First-principles data

rhombohedral Bi2Te3 (R-3m)
functional: rev-vdW-DF2
cell volume per atom: 34.9 Å^3/atom
expt.: volume 33.87 Å³/atom (diffraction)